Calculated properties

We ran r2SCAN meta-GGA on TiHfGe₂ in P4/mmm (remark: without LO-TO splitting) and found that its highest zone-center phonon frequency is 255 cm-1.
We ran MACE-MPA-0 (machine-learned potential) on NiMoWNb in F4̄3m (remark: without LO-TO splitting) and found that its highest zone-center phonon frequency is 185 cm-1.
When CuRh in P-3m1 is calculated with r2SCAN meta-GGA (remark: without LO-TO splitting), the highest zone-center phonon frequency is 253 cm-1.
When Al₆Ru in R3̄ is calculated with PET-MAD-S 1.6 (machine-learned potential) (remark: without LO-TO splitting), the highest zone-center phonon frequency is 392 cm-1.
When AgCuAl3 in P3m1 is calculated with SevenNet-l3i5 (machine-learned potential) (remark: without LO-TO splitting), the highest zone-center phonon frequency is 266 cm-1.
We ran PET-OMAD-S (machine-learned potential) on SnGaCaH in P3m1 (remark: without LO-TO splitting) and found that its highest zone-center phonon frequency is 1251 cm-1.
When HgNa₂S₂ in I4/mmm is calculated with SevenNet-0 (machine-learned potential) (remark: without LO-TO splitting), the highest zone-center phonon frequency is 390 cm-1.
When Ni₂LuSi₂ in I4/mmm is calculated with DFT (PBEsol) (remark: without LO-TO splitting), the highest zone-center phonon frequency is 438 cm-1.
We ran DFT (PBEsol) on anti-CdI2-type tantalum hemicarbide (remark: without LO-TO splitting) and found that its highest zone-center phonon frequency is 667 cm-1.
When AlGa₂As₃ in I4̄m2 is calculated with PET-OMat-S (machine-learned potential) (remark: without LO-TO splitting), the highest zone-center phonon frequency is 363 cm-1.
When gahnite (zinc aluminate) is calculated with DFT (PBEsol) (remark: without LO-TO splitting), the highest zone-center phonon frequency is 754 cm-1. Experiment gives it a highest zone-centre phonon of 758 cm⁻¹ (single crystal, Raman).
When B1 lithium chloride (-3% biaxial strain in the (110) plane) is calculated with DFT (PBEsol) (remark: without LO-TO splitting), the highest zone-center phonon frequency is 278 cm-1. In experiments on LiCl (Fm-3m), the highest zone-centre phonon is 201 cm⁻¹ (film, far-infrared transmission).
When MoSiC₂ in P4̄m2 is calculated with PET-OMAD-S (machine-learned potential) (remark: without LO-TO splitting), the highest zone-center phonon frequency is 791 cm-1.
When half-Heusler TiCoSb in F-43m is calculated with AM05 (remark: doubtful: the differences between the cells may be largely numerical noise or rounding; without LO-TO splitting), the highest zone-center phonon frequency is 262 cm-1. Experiment gives it a highest zone-centre phonon of 264 cm⁻¹ (half-Heusler, 300 K, Raman spectroscopy).
When Pb₂AgLa in P4/nmm is calculated with optB88-vdW (remark: without LO-TO splitting), the highest zone-center phonon frequency is 120 cm-1.
When ZnMgSe₂ in P4̄m2 is calculated with DFT (PBEsol) (remark: without LO-TO splitting), the highest zone-center phonon frequency is 303 cm-1.
We ran DFT (PBEsol) on hcp silver in P6₃/mmc (-0.5% biaxial strain in the (0001) plane) (remark: without LO-TO splitting) and found that its highest zone-center phonon frequency is 178 cm-1.
When KYS2 in R-3m is calculated with DFT (PBEsol) (remark: without LO-TO splitting), the highest zone-center phonon frequency is 270 cm-1.
When fluorite-type titanium hydride is calculated with DFT (PBEsol) (remark: without LO-TO splitting), the highest zone-center phonon frequency is 1312 cm-1.
We ran MACE-MPA-0+D3(BJ) (machine-learned potential) on cubic potassium calcium fluoride (remark: without LO-TO splitting) and found that its highest zone-center phonon frequency is 408 cm-1.
We ran DFT (PBEsol) on 4H-zinc sulfide (started as P63mc) (remark: without LO-TO splitting) and found that its highest zone-center phonon frequency is 338 cm-1. Experimentally, ZnS (F-43m) has a highest zone-centre phonon of 278 cm⁻¹ (at 16 K, by Raman scattering).
We ran PET-OMat-S (machine-learned potential) on MgGeN₂ (magnesium germanium nitride) in R3̄m (remark: without LO-TO splitting) and found that its highest zone-center phonon frequency is 670 cm-1.
When rock-salt rubidium iodide is calculated with DFT-LDA (remark: without LO-TO splitting), the highest zone-center phonon frequency is 85 cm-1. Measurements on RbI (Fm-3m) find a highest zone-centre phonon of 76 cm⁻¹ (film, far-infrared transmission).
We ran PET-MAD-S 1.6 (machine-learned potential) on WZrN in P4/nmm (remark: without LO-TO splitting) and found that its highest zone-center phonon frequency is 425 cm-1.